According to PET-OMAD-S (machine-learned potential), tetragonal Sb$_4$Zr$_3$ (space group I4/mmm, no. 139) has a cell volume per atom of 23 Å³/atom. At the AM05 level, B2 CoGa (space group Pm-3m) (+1.5% biaxial strain in the (111) plane) shows a cell volume per atom of 12 Å³/atom. Experimentally, unstrained CoGa (Pm-3m) has a volume of 11.92 Å³/atom (diffraction). According to DFT (PBEsol), monoclinic MoO$_6$Sr$_3$ (space group P2$_1$/c, no. 14) (biaxial ε$_∥$ = +2%, (100) plane) has a cell volume per atom of 15 Å³/atom. According to DFT (PBEsol), rhombohedral NbO$_4$Zr (space group R$\bar{3}$m, no. 166) (uniaxially strained by -1% along [0001]) has a cell volume per atom of 10 Å³/atom. According to DFT (PBEsol), orthorhombic AgMnS$_4$Ti (space group Imma, no. 74) (biaxial ε$_∥$ = -3%, (001) plane) has a cell volume per atom of 18 Å³/atom. According to PET-OMat-S (machine-learned potential), hcp wolfram has a cell volume per atom of 17 Å³/atom. Experimentally, W (Im-3m) has a volume of 15.85 Å³/atom (298 K, diffraction). According to MACE-MPA-0+D3(BJ) (machine-learned potential), C7H3F2Bi (space group P21/m) has a cell volume per atom of 13 Å³/atom. At the PET-OMAD-S (machine-learned potential) level, chalcopyrite CuBSe2 (space group I-42d) shows a cell volume per atom of 17 Å³/atom. At the DFT (PBEsol) level, orthorhombic dialuminium titanium pentaoxide (space group Pnnm, no. 58) (P = 10 GPa) shows a cell volume per atom of 11 Å³/atom. According to HSE06 hybrid DFT, rhombohedral Ag$_2$Mn$_2$NiO$_6$ (space group R3, no. 146) (P = 2 GPa) has a cell volume per atom of 11 Å³/atom. At the r2SCAN meta-GGA level, orthorhombic PdTa$_6$V$_2$ (space group Immm, no. 71) (uniaxially strained by +0.5% along [010]) shows a cell volume per atom of 17 Å³/atom. According to PET-OMat-S (machine-learned potential), NiCoSe3 (space group Cmc21) has a cell volume per atom of 17 Å³/atom. At the HSE06 hybrid DFT level, KAlTe2 (space group P42/m) (-3% biaxial strain in the (001) plane) shows a cell volume per atom of 47 Å³/atom. According to PET-OMat-S (machine-learned potential), rhombohedral Al$_5$Ga$_2$P$_7$ (space group R3m, no. 160) has a cell volume per atom of 21 Å³/atom. At the HSE06 hybrid DFT level, hexagonal IrSn$_8$ (space group P$\bar{6}$2m, no. 189) shows a cell volume per atom of 26 Å³/atom. At the HSE06+D3 level, C7BrF4N (space group Pna21) (at 3 GPa) shows a cell volume per atom of 12 Å³/atom. In experiments on C7BrF4N (Pna21) at ambient pressure, the volume is 14.34 Å³/atom (180 K, diffraction).